When orthorhombic Pb3CdSn2Te6 in Amm2, No. 38 is calculated with LDA, the density of electronic states g(E) within roughly 0.4 eV on either side of the Fermi level is 0.171 states/eV per atom.

When orthorhombic Sr2MnO3 in Immm, No. 71 is calculated with PET-OMat-S (machine-learned potential), the G_H is 52.59 GPa, the Hill-averaged Young's modulus is 131.0 GPa, the VRH Poisson's ratio is 0.246, the longitudinal sound velocity v_l (polycrystalline) is 5.537 km/s, the polycrystalline shear wave velocity is 3.216 km/s and the elastic Debye temperature θ_D is 429.4 K.

We ran rVV10 on triclinic CoZnI3Br in P1, No. 1 and found that its G_H is 4.37 GPa, its Hill-averaged Young's modulus is 11.58 GPa, its largest single-site spin moment (m_max) is 2.317 μB and its VRH Poisson's ratio is 0.325.

We ran r2SCAN on half-Heusler NbIrGe and found that its theoretical min. direct gap is 1.499 eV.

When trigonal NaLiBe2Sb2 in P-3m1, No. 164 (uniaxial strain ε = +2.4% along [11-20]) is calculated with PBEsol, the volume per atom is 19.6 Å^3/atom.

When BaCrNiAs2 in I-4m2 (+3.6% biaxial strain in the (100) plane) is calculated with r2SCAN+rVV10 (remark: doubtful), the volume per atom is 21.8 Å^3/atom.

We ran LDA on MgIn2Se4 in I-42m (remark: doubtful) and found that its direction-averaged optical dielectric constant is 7.608 and its polarization-averaged long-wavelength refractive index is 2.758.

When tetragonal ordered Ga0.25Al0.75N in P-4m2, No. 115 (-3.6% biaxial strain in (001), no Poisson relaxation) is calculated with OFR2, the strain energy per atom is 42.56 meV atom⁻¹ and the mean biaxial stress (tension positive) is -18.61 GPa.

We ran PBEsol on tetragonal Sr2K2NiO2S2 in I4/mmm, No. 139 and found that its density of electronic states g(E) within roughly 0.2 eV on either side of the Fermi level is 0.399 states/eV per atom, its spin polarization near the Fermi level is -67.29 %, its G_H is 28.69 GPa, its Hill-averaged Young's modulus is 74.01 GPa, its single-crystal elastic constant C11 is 93.76 GPa and its single-crystal elastic constant C12 is 63.76 GPa.

We ran LDA on tetragonal Ga2At3 in I4_1/amd, No. 141 and found that its volume per atom is 34.7 Å^3/atom.

When monoclinic ordered NbS1.75Se0.25 in Cm, No. 8 is calculated with r2SCAN+D3(BJ), the mean bond length between the Nb site and its 6 nearest neighbours is 2.489 Å.

When monoclinic Cs4HFBr2 in P2/m, No. 10 is calculated with r2SCAN, the mean Cs–neighbor distance (6 nearest neighbors) is 3.378 Å.

When cubic MgYAuGa in F-43m, No. 216 is calculated with WC (remark: doubtful), the density of electronic states g(E) within roughly 0.2 eV on either side of the Fermi level is 0.335 states/eV per atom and the mean Fermi speed is 8.342 10⁵ m/s.

When trigonal BaSbBiO6 in P312, No. 149 is calculated with HSE06, the volume per atom is 16.5 Å^3/atom.

When trigonal ZnCd5O6 in P31m, No. 157 is calculated with PBEsol, the highest Gamma-point phonon wavenumber of the calculated cell is 491.3 cm-1 and the energy of mixing ΔE_mix (reference states: ZnO and CdO, both in space group P63mc) is 5.363 meV atom⁻¹.

When monoclinic Sr2AuIn3 in Cm, No. 8 is calculated with PET-OMat-S (machine-learned potential), the B_0 is 39 GPa.

We ran HSE03 on tetragonal Ag2CdVTe4 in I-42m, No. 121 and found that its theoretical band gap E_g is 0.00 eV.

We ran r2SCAN on hexagonal W4GaGeC2 in P-6m2, No. 187 (lattice parameters set to V4GaGeC2 values) and found that its room-temperature resistivity is 31.8 μΩ-cm.

When tetragonal HfRhPdZn in I-4m2, No. 119 is calculated with PBEsol, the density of electronic states g(E) within roughly 0.2 eV on either side of the Fermi level is 0.315 states/eV per atom, the mean Fermi speed is 6.467 10⁵ m/s, the G_H is 67.25 GPa, the Hill-averaged Young's modulus is 180.2 GPa, the single-crystal elastic constant C11 is 233.2 GPa and the single-crystal elastic constant C12 is 156.0 GPa.

We ran MACE-MPA-0 (machine-learned potential) on cubic Sr8RuIr3 in Pm-3m, No. 221 and found that its minimum optical phonon frequency ω_min at the Γ point (imaginary modes negative) is 24.12 cm-1.

We ran LDA on tetragonal CsLiMgTe2 in I-4m2, No. 119 and found that its conduction-band effective mass is 0.20 mₑ.

We ran BLYP on Rb4KAgTe2H2 in I4/mmm (remark: doubtful: the cell and its end members may not have kept one structure) and found that its energy of mixing ΔE_mix (reference states: Rb2KTeH and Rb2AgTeH, both in space group P4/mmm) is -20.86 meV atom⁻¹.

When triclinic CuAuCdGeS3Te in P1, No. 1 is calculated with r2SCAN, the m_h* (harmonic average over directions) is 0.596 mₑ, the highest Gamma-point phonon wavenumber of the calculated cell is 355.3 cm-1 and the energy of mixing ΔE_mix (reference states: Cu2CdGeS3Te and Au2CdGeS3Te, both in space group Cm) is 1.003 meV atom⁻¹.

We ran r2SCAN on Y3ZnAl2 in P4/mmm and found that its volume per atom is 23.2 Å^3/atom.

We ran r2SCAN on rhombohedral CdPbTe2 in R3m, No. 160 and found that its theoretical band gap E_g is 0.99 eV.

When MgMnC2O6 in R-3 is calculated with optB88-vdW+U, the net magnetic moment μ is 0.50 μB/atom.

We ran r2SCAN+SOC on rhombohedral Sc3C2 in R-3c, No. 167 and found that its density of electronic states g(E) within roughly 0.2 eV on either side of the Fermi level is 0.649 states/eV per atom.

We ran PBEsol on monoclinic Cd2HgZnS3Se in Pm, No. 6 and found that its conduction-band effective mass is 0.08 mₑ.

We ran PET-OMat-S (machine-learned potential) on Li3Ti3Ir3Sn2Si in Imm2 and found that its volume per atom is 15.0 Å^3/atom.

When LaZnAl in Ima2 is calculated with MACE-MPA-0 (machine-learned potential), the E_form is -0.42 eV atom⁻¹.

When orthorhombic calcium disulphide in Immm, No. 71 is calculated with PBE0-1/3, the theoretical min. direct gap is 4.270 eV.

When monoclinic diindium trioxide in C2/m, No. 12 is calculated with r2SCAN, the volume per atom is 13.2 Å^3/atom. As measured, In2O3 (R-3c) has a volume of 12.61 Å³/atom (diffraction).